DFT results

When CsInCl3 (cesium indium chloride) (space group No. 87) is calculated with r2SCAN0, the volume is 32.3 Å³ per atom.
We ran vdW-DF2 on ScSI (space group Pmmn) and found that its volume is 32.1 Å³ per atom.
We ran optB88-vdW on AlB2-type lutetium diboride (space group No. 191) and found that its volume is 11.2 Å³ per atom. Experimentally, it has a volume of 11.26 Å³/atom (diffraction).
When A15 trivanadium silicide (space group No. 223) is calculated with rev-vdW-DF2, the volume is 12.8 Å³ per atom. When it is measured, the volume is 13.15 Å³/atom (diffraction).
When BaMnF4 (barium manganese tetrafluoride) (space group No. 36) is calculated with PBE0, the volume is 16.2 Å³ per atom. When it is measured, the volume is 15.93 Å³/atom (245 K, diffraction).
We ran vdW-DF3-opt2 on wittichenite BiCu3S3 and found that its volume is 18.6 Å³ per atom. Experimentally, it has a volume of 19.26 Å³/atom (diffraction).
We ran OFR2 on Heusler Ni2VSn (space group No. 225) and found that its volume is 13.4 Å³ per atom. In the lab, it shows a volume of 13.74 Å³/atom (diffraction).
When cubic Laves phase LaAl2 (space group Fd-3m) is calculated with r2SCAN+rVV10, the volume is 22.2 Å³ per atom.
We ran LDA on LaFe4Sb12 (lanthanum iron antimonide) (space group No. 204) and found that its volume is 21.3 Å³ per atom.
When Ca2Mg5Si8O22(OH)2 (space group No. 12) is calculated with revPBE, the volume is 11.9 Å³ per atom. Experimentally, it has a volume of 11.03 Å³/atom (diffraction).
We ran HSE06 on KY(TeO3)2 (space group No. 62) and found that its volume is 18.2 Å³ per atom. As measured, it has a volume of 17.39 Å³/atom (298 K, diffraction).
When the Gd-In compound GdIn3 (space group No. 221) is calculated with BLYP, the volume is 27.6 Å³ per atom.
When hexagonal iron monogermanide is calculated with HSEsol, the volume is 15.0 Å³ per atom. Experiment gives FeGe (P213) a volume of 12.89 Å³/atom (diffraction).
When antifluorite Na2Se (space group Fm-3m) is calculated with r2SCAN-L, the volume is 25.5 Å³ per atom. Experimentally, it has a volume of 26.31 Å³/atom (diffraction).
When La5Si3 (lanthanum silicide) (space group No. 140) is calculated with r2SCAN+D4, the volume is 28.0 Å³ per atom. As measured, it has a volume of 28.05 Å³/atom (diffraction).
We ran MACE-MPA-0 (a learned potential that was trained on PBE), at its own relaxed structure and not DFT's on AuCd-type MoPt and found that its volume is 15.2 Å³ per atom.
When rock-salt gadolinium monoarsenide is calculated with r²SCAN, the volume is 25.6 Å³ per atom. In experiments on GdAs (Fm-3m), the volume is 25.08 Å³/atom (diffraction).
We ran PBE on Cs2AgVS4 (cesium silver vanadium sulfide) (space group No. 70) and found that its volume is 32.8 Å³ per atom. In the lab, it shows a volume of 30.87 Å³/atom (diffraction).
When LaB6 (lanthanum hexaboride) (space group No. 221) is calculated with revPBE, the volume is 10.4 Å³ per atom. As measured, it has a volume of 10.26 Å³/atom (diffraction).
When thenardite-type silver(I) sulfate is calculated with r2SCAN0, the volume is 13.6 Å³ per atom. Measurements on it find a volume of 13.40 Å³/atom (diffraction).
We ran optB88-vdW on Cu3PS4 (space group Pmn21) and found that its volume is 17.7 Å³ per atom. Experiment gives it a volume of 17.52 Å³/atom (diffraction).
When Ba3Sr2Ti5O15 (barium strontium titanium oxide) (space group No. 12) is calculated with r²SCAN, the volume is 12.4 Å³ per atom.
When columbite-type calcium metaniobate is calculated with r²SCAN, the volume is 12.6 Å³ per atom. Experimentally, CaNb2O6 (Pbcn) has a volume of 12.41 Å³/atom (diffraction).
When CsCl-type MgAg is calculated with r2SCAN+D3, the volume is 17.5 Å³ per atom. In experiments on MgAg (Pm-3m), the volume is 18.00 Å³/atom (diffraction).
When L12 PdCu3 (space group No. 221) is calculated with MACE-MPA-0 (a learned potential that was trained on PBE), at its own relaxed structure and not DFT's, the volume is 12.9 Å³ per atom. As measured, it has a volume of 12.56 Å³/atom (diffraction).
We ran OFR2 on the Pd-Al compound Pd2Al (space group No. 62) and found that its volume is 14.2 Å³ per atom.
We ran HSE06+D3 on perovskite neodymium scandium oxide and found that its volume is 12.6 Å³ per atom. In experiments on it, the volume is 12.91 Å³/atom (diffraction).
We ran optB86b-vdW on Bi2CdS4 (space group C2/m) and found that its volume is 24.5 Å³ per atom.
When wolframite indium orthotantalate is calculated with revPBE+D3, the volume is 12.3 Å³ per atom. In experiments on InTaO4 (P2/c), the volume is 11.98 Å³/atom (diffraction).
When ScCu2 (space group I4/mmm) is calculated with LDA, the volume is 14.0 Å³ per atom.
When tetragonal strontium molybdate(VI) is calculated with LAK, the volume is 14.9 Å³ per atom. In experiments on SrMoO4 (I41/a), the volume is 14.59 Å³/atom (diffraction).
When chalcopyrite cadmium tin diphosphide is calculated with AM05, the volume is 25.2 Å³ per atom.